DFT results

r2SCAN meta-GGA gives orthorhombic CsGeBi (Pnma) a net magnetic moment of 0.00 μB/atom.

HSE06 hybrid DFT predicts that Zn2AuAlTe4 (I-42m) has a calculated band gap of 1.67 eV.

DFT (PBEsol) predicts that cubic GaCuMgLi (F-43m) has a volume of 14.2 Å³/atom.

Boltzmann equation in PET-OMat, on a structure that the potential relaxed and DFT didn't gives tetragonal Pd4NiO5 (P4_2/m) (temperature: 300) (remark: without scattering by spins) a mean lattice thermal conductivity at 300 K by the Boltzmann equation in a learned potential of 41.96 W/(m K), a lattice thermal conductivity in its best direction at 300 K by the Boltzmann equation in a learned potential of 46.75 W/(m K), a lattice thermal conductivity in its worst direction at 300 K by the Boltzmann equation in a learned potential of 39.57 W/(m K), a ratio of the best direction's lattice thermal conductivity to the worst's at 300 K by the Boltzmann equation in a learned potential of 1.18, a mean lattice thermal conductivity with one isotope of each element at 300 K by the Boltzmann equation in a learned potential of 45.68 W/(m K) and a lattice thermal conductivity along a at 300 K by the Boltzmann equation in a learned potential of 39.57 W/(m K).

AMSET without the carriers' screening of phonons (r2SCAN's bands fitted to HSE06's, with spin-orbit coupling) predicts that tetragonal SnZn2As2I2 (P-4m2) (temperature: 600, bands: hse06, carriers: electrons, doping: 19) has a share of polar phonons in the pure crystal's scattering of electrons at 600 K of 94 %, a rate at which polar phonons scatter electrons in the pure crystal at 600 K of 90.4 per ps and a Seebeck coefficient with 10¹⁹ electrons per cm³ at 600 K by AMSET of -220 μV/K.

r2SCAN meta-GGA gives cubic Mo2NbTa (Fm-3m) a calculated band gap of 0.00 eV.

r2SCAN meta-GGA predicts that Ir4Sn7Ge (P-43m) has a formation energy of -0.27 eV/atom.

r2SCAN+rVV10 predicts that PdBi2 (I4/mcm) has a shear modulus of 18 GPa and a Young's modulus of 50 GPa.

derived from AMSET without the carriers' screening of phonons (r2SCAN's bands fitted to HSE06's, with spin-orbit coupling), and from the phonons' Boltzmann equation (r2SCAN+rVV10) gives orthorhombic tetraindium triselenide (In4Se3) (Pnnm) (temperature: 300) a peak figure of merit with electrons at 600 K for the lattice scaled from 300 K of 0.58.

r2SCAN meta-GGA predicts that trigonal BiTe4I (P3m1) has a density of 6.15 g/cm³, an energy above competing phases of 51 meV/atom and a cohesive energy of 2.26 eV/atom.

r2SCAN meta-GGA predicts that OsIr2ZnGa2Ge2 (P-4n2) has a volume of 15.0 Å³/atom.

r2SCAN+DMFT at 600 K with a fixed double counting, paramagnetic, with an assumed rate for phonons predicts that rhombohedral SnAlCo4Mn2 (R-3m) (double counting: fixed, bands: r2scan, kelvin: 600) has a resistivity at 600 K by DMFT of 200 μΩ cm and a paramagnet's Seebeck coefficient at 600 K by DMFT of -6 μV/K.

QSGW with the vertex gives monoclinic CdSr2TeO6 (P2_1/c) a band gap by QSGW with the vertex of 5.01 eV and a least direct gap by QSGW with the vertex of 5.01 eV. As measured, CdSr2TeO6 (P21/c) has a band gap of 3.8 eV (powder, diffuse reflectance).

HSE06 hybrid DFT predicts that monoclinic magnesium tin nitride (MgSnN2) (P2_1/c) has a calculated least direct gap of 2.21 eV, a density of 4.90 g/cm³ and an energy above competing phases of 58 meV/atom. As measured, MgSnN2 (alloy, Fm-3m) has a band gap of 2.3 eV.

r2SCAN+rVV10 gives rhombohedral Sn7Hf3Pb10O30 (R3) a volume of 13.6 Å³/atom.

r2SCAN+D4 predicts that rhombohedral YB (R-3m) has a net magnetic moment of 0.00 μB/atom.